{"formula": "Ta5Cu3", "sg": "No. 123", "xc": "PET-OMAD-S (machine-learned potential)", "heat of formation [eV per atom]": 0.1}
{"formula": "TiPdTe4", "sg": "Cm", "xc": "HSE06", "density of states within about 0.2 eV of the Fermi energy [states/eV per atom]": 0.237}
{"formula": "L10 TiRh", "case": "-2% biaxial strain parallel to (001)", "observed": "unstrained TiRh (P4/mmm): volume 14.95 Å³/atom (diffraction)", "xc": "r2SCAN-L", "volume per atom [Å3/atom]": 15}
{"formula": "Hf2MoS6", "sg": "No. 148", "case": "pressurized to 2 GPa", "xc": "LDA (VWN)", "remark": "doubtful", "density of states within about 0.2 eV of the Fermi energy [states/eV per atom]": 0.648}
{"formula": "PtAg3", "sg": "No. 221", "xc": "GGA-PBEsol", "density [g/cc]": 13.39, "nearest-neighbor distance averaged over all atoms [angstrom]": 2.833, "lattice constant a [angstrom]": 4.007, "⟨d⟩ from the Ag site to its 12 NNs [angstrom]": 2.833}
{"formula": "1T-PdSe2", "case": "initial space group C2/m", "observed": "PdSe2 (Pbca): volume 21.20 Å³/atom (diffraction)", "xc": "rVV10", "volume per atom [Å3/atom]": 21}
{"formula": "Na3Ba3Sb2Bi", "sg": "No. 189", "xc": "HSE06", "calculated bandgap [eV]": 1.3}
{"formula": "LaRu2Zn2C", "sg": "P4/mmm", "xc": "vdW-DF-cx", "stiffness matrix element C33 [GPa]": 251.0, "stiffness matrix element C44 [GPa]": 73.11, "Poisson's ratio (Hill)": 0.261, "aggregate compressional wave velocity VP [km s⁻¹]": 5.808, "polycrystalline transverse sound velocity [km s⁻¹]": 3.304, "θD from elastic constants [K]": 438.5}
{"formula": "Hf3Cr2C2N3", "sg": "R3m", "xc": "optB88-vdW", "net magnetic moment μ [μB per atom]": 0.4}
{"formula": "VFeRhPt", "sg": "Pmmm", "xc": "OFR2", "remark": "doubtful", "net magnetic moment μ [μB per atom]": 0.4}
{"formula": "211 MAX phase Ti2AlC", "observed": "Poisson's ratio 0.19 (polycrystal, ultrasonic speeds of sound), longitudinal speed of sound 8.59 km/s (polycrystal, resonant ultrasound spectroscopy), transverse speed of sound 5400 m/s (211 MAX phase), Debye temperature 732 K (211 MAX phase, from elastic constants)", "xc": "HSE06", "stiffness matrix element C33 [GPa]": 303.3, "stiffness matrix element C44 [GPa]": 126.0, "Poisson's ratio (Hill)": 0.169, "aggregate compressional wave velocity VP [km s⁻¹]": 8.940, "polycrystalline transverse sound velocity [km s⁻¹]": 5.644, "θD from elastic constants [K]": 772.9}
{"formula": "W3MoS8", "sg": "No. 44", "case": "pressurized to 2 GPa", "xc": "r2SCAN+D3(BJ)", "remark": "doubtful", "electron effective mass [m_e]": 0.55}